{"compound": "Al2Ga2Te2SeS", "system": "2D sheet", "method": "DFT (PBEsol)", "remark": "doubtful", "VBM depth below vacuum [eV]": 5.64}
{"compound": "ordered Hf0.5Zr0.5Si2(100) surface", "space_group": "Pmma", "system": "film thickness 3.7 Å", "method": "DFT (PBE)", "E_surf [J/m²]": 1.56}
{"compound": "CaCu5-type SrPt5", "method": "DFT (PBE)", "mean atomic volume [Å3/atom]": 19.1, "expt.": "volume 18.35 Å³/atom (diffraction)"}
{"compound": "ordered Cd0.5Zn0.5Te(11-20) surface", "space_group": "P3m1", "system": "film thickness 6.6 Å", "method": "DFT (PBEsol)", "EA [eV]": 3.55}
{"compound": "L12 NaPb3(111) surface", "system": "film thickness 14.0 Å", "method": "DFT (PBEsol)", "density of states N(E) averaged over approximately E_F ± 0.2 eV [states/eV per atom]": 0.416}
{"compound": "MgSn2GeO4", "space_group": "Pm", "system": "2D sheet, 1L nanosheet", "method": "rVV10", "harmonic mean of the directional hole effective masses [m_e]": 4.031}
{"compound": "Mo", "system": "(111) slab, ≈10 Å thick, Mo → W substitution at the outermost Mo sites", "method": "DFT (PBEsol)", "workfunction [eV]": 4.29}
{"compound": "Ga2S2Te", "space_group": "I41md", "system": "substitutional zinc impurity at the gallium site, 1-in-12 replacement", "method": "DFT (PBEsol)", "total spin moment per cell [μB]": 0.927, "largest on-site spin moment [μB]": 0.168}
{"compound": "SrCd2As2", "space_group": "P-3m1", "system": "neutral copper in an interstitial position, +1.2% biaxial strain in the (0001) plane of the ordered structure, 30-atom supercell", "method": "PBE+D4", "calculated energy gap between occupied and unoccupied states [eV]": 0.000}
{"compound": "MgTe", "system": "(001) slab, ≈12 Å thick, Te → S substitution at the outermost Te sites", "method": "HSE06@PBE", "VBM depth below vacuum [eV]": 5.10}
{"compound": "A15 Nb3Ga", "space_group": "Pm-3n", "system": "substitutional aluminum impurity at the gallium site, 1-in-8 replacement", "method": "DFT (PBEsol)", "density of states N(E) averaged over approximately E_F ± 0.4 eV [states/eV per atom]": 1.254}
{"compound": "Sc4AlInN6(010) surface", "space_group": "Cmmm", "system": "film thickness 6.7 Å", "method": "LDA (VWN)", "calculated energy gap [eV]": 0.88}
{"compound": "GeSiCSn", "space_group": "P3m1", "system": "(11-20) surface, 7.4 Å film", "method": "AM05", "EA [eV]": 4.12}
{"compound": "RuNi2Si6", "space_group": "Immm", "system": "(110) surface, 6.3 Å film", "method": "DFT (PBE)", "E_surf [J/m²]": 1.11}
{"compound": "TiSiO4(010) surface", "space_group": "Cmmm", "system": "film thickness 15.7 Å", "method": "DFT (r2SCAN)", "VBM depth below vacuum [eV]": 7.81}
{"compound": "GaAl3As3Bi(11-20) surface", "space_group": "R3m", "system": "film thickness 6.2 Å", "method": "DFT (PBEsol)", "E_surf [J/m²]": 0.64}